Computed values

According to PBE+U, K4NaMnO4 (Pmmn, no. 59) has a ΔH_f of -1.56 eV/atom. According to r²SCAN, ordered InAs0.5Sb0.5 (P-4m2, no. 115) (biaxial ε_∥ = -2.25%, (100) plane) has a cell volume per atom of 30.9 Å^3/atom. At the PBEsol level, B2 NiMn (Pm-3m) shows a cell volume per atom of 11.8 Å^3/atom. Experimentally, it has a volume of 13.23 Å³/atom (diffraction). At the HSEsol level, cubic BaTiO3 (Pm-3m) shows a computed E_g (direct) of 3.256 eV. In experiments on BaTiO3 (Pm-3m), the band gap is 3.41 eV (thermal gap from high-temperature equilibrium conductivity (above 600 C), conductivity minimum vs PO2). According to r²SCAN, Pb2ZrTiO6 (P4mm) has a directionally averaged hole effective mass (harmonic mean) of 0.544 m_e. At the rVV10 level, InSbSe3 (R3m, no. 160) shows a directionally averaged hole effective mass (harmonic mean) of 0.365 m_e, a G_H of 12.57 GPa, a Hill-averaged Young's modulus of 33.94 GPa, an elastic tensor component C11 of 72.87 GPa and an elastic tensor component C12 of 39.11 GPa. At the PBEsol level, Si2C3 (I-4m2) shows a cell volume per atom of 9.4 Å^3/atom. At the GFN1-xTB (tight binding) level, 2H-germanium (under 3 GPa pressure) shows a cell volume per atom of 23.4 Å^3/atom. Experiment gives Ge (Fd-3m) at ambient pressure a volume of 22.64 Å³/atom (298 K, diffraction). According to PBEsol, In2O3 (P3121) (+0.5% biaxial strain in the (11-20) plane) (remark: doubtful: the gap is so narrow that the bands may be inverted) has an effective mass of electrons of 0.13 m_e. In the lab, unstrained In2O3 (cubic, Ia-3) shows an electron mass of 0.3 m_e. According to SevenNet-l3i5 (machine-learned potential), ordered AlP0.25As0.75 (Pmm2, no. 25) has a bulk modulus B of 72 GPa. At the LDA level, ordered Cd0.2Zn0.8S (I-4m2, no. 119) shows an effective mass of electrons of 0.15 m_e. At the PBE level, NiCoSi4 (R-3m, no. 166) (in the unit cell of RuCoSi4) shows a near-Fermi-level density of states (DOS, window half-width ≈ 0.2 eV) of 0.244 states/eV per atom. According to PBEsol, cryolite-type sodium hexafluoroscandate has a cell volume per atom of 13.1 Å^3/atom. In experiments on it, the volume is 13.20 Å³/atom (diffraction). At the PBE level, ordered In1.5Al0.5NSb (Cmm2, no. 35) (under 1 GPa pressure) shows a near-Fermi-level density of states (DOS, window half-width ≈ 0.2 eV) of 0.275 states/eV per atom. According to r²SCAN, HgSO4 (Pmn21) has a cell volume per atom of 12.8 Å^3/atom. As measured, it has a volume of 12.59 Å³/atom (diffraction). According to PBE, Fe2Pt2PdNi (Cm) (+1.2% uniaxial strain along [100]) has a near-Fermi-level density of states (DOS, window half-width ≈ 0.2 eV) of 0.852 states/eV per atom, a spin polarisation of the electronic states near the Fermi level of -53.57 % and a maximum local spin moment of 2.967 μB. According to MACE-MPA-0 (machine-learned potential), ordered ZnS0.2Te0.8 (R3m, no. 160) has a lowest ω_opt(Γ) (< 0 if imaginary) of 29.81 1/cm. At the LDA level, Ag3Cu2NiPb2 (Amm2, no. 38) shows a near-Fermi-level density of states (DOS, window half-width ≈ 0.2 eV) of 0.384 states/eV per atom. According to PBEsol, ordered Sn0.5Ge0.4Si0.1 (R3m, no. 160) (remark: doubtful) has a near-Fermi-level density of states (DOS, window half-width ≈ 0.2 eV) of 0.079 states/eV per atom. At the r2SCAN+rVV10 level, Sn3Pb3C4Ge2 (P3m1) shows a near-Fermi-level density of states (DOS, window half-width ≈ 0.4 eV) of 0.200 states/eV per atom. At the LDA level, PdPTe (Cm) (-1% uniaxial strain along [100]) shows a maximum distance from Te to its first-shell neighbors of 2.798 angstrom and a mean transverse strain ε_trans of 0.403 %. At the revPBE+D3(BJ) level, ScAlO3 (R-3c) shows a computed E_g (direct) of 4.022 eV. According to RPBE, CuSn4 (Ccce, no. 68) (biaxial ε_∥ = +1%, (001) plane) has a strain energy E_s of 1.326 meV atom⁻¹ and a mean in-plane stress σ_∥ (positive = tensile) of 0.757 GPa. According to PBE, SnGeSi6 (P1) has a computed VBM–CBM gap of 0.30 eV. At the PET-MAD-S 1.6+D3(BJ) (machine-learned potential) level, InI3 (P21/c) (+3% biaxial strain in the (001) plane, other dimensions held) shows a strain energy E_s of 4.139 meV atom⁻¹ and a mean in-plane stress σ_∥ (positive = tensile) of 0.459 GPa. At the r2SCAN+D3(BJ) level, As (P63/mmc) shows a cell volume per atom of 19.9 Å^3/atom. Experiment gives As (R-3m) a volume of 21.30 Å³/atom (4 K, diffraction). At the r²SCAN level, PbSnS2 (R3m, no. 160) (remark: doubtful: it includes the strain energy of another functional's geometry) shows a ΔH_f of -0.38 eV/atom. According to PBEsol, InScO3 (R3m, no. 160) has a θ_D from elastic constants of 467.9 K. According to LAK, FePdAgIn (F-43m, no. 216) has a magnetization M of 0.82 Bohr magnetons per atom. At the PBE level, SrHfAs6 (Cm, no. 8) shows a cell volume per atom of 22.8 Å^3/atom. According to LDA, Cs2SnBrClI4 (I4mm, no. 107) (biaxial ε_∥ = +3%, (001) plane) has a computed VBM–CBM gap of 0.00 eV. According to PBEsol, LiCo2GaO4 (C2/m) (at 8 GPa) has a lattice parameter a of 10.72 angstrom, a lattice parameter b of 2.776 angstrom, a lattice parameter c of 5.027 angstrom, a volumetric mass density of 6.106 g/cm3, an avg. NN distance r_NN of 1.918 angstrom and a shortest bond length from Ga to its first coordination sphere of 2.077 angstrom.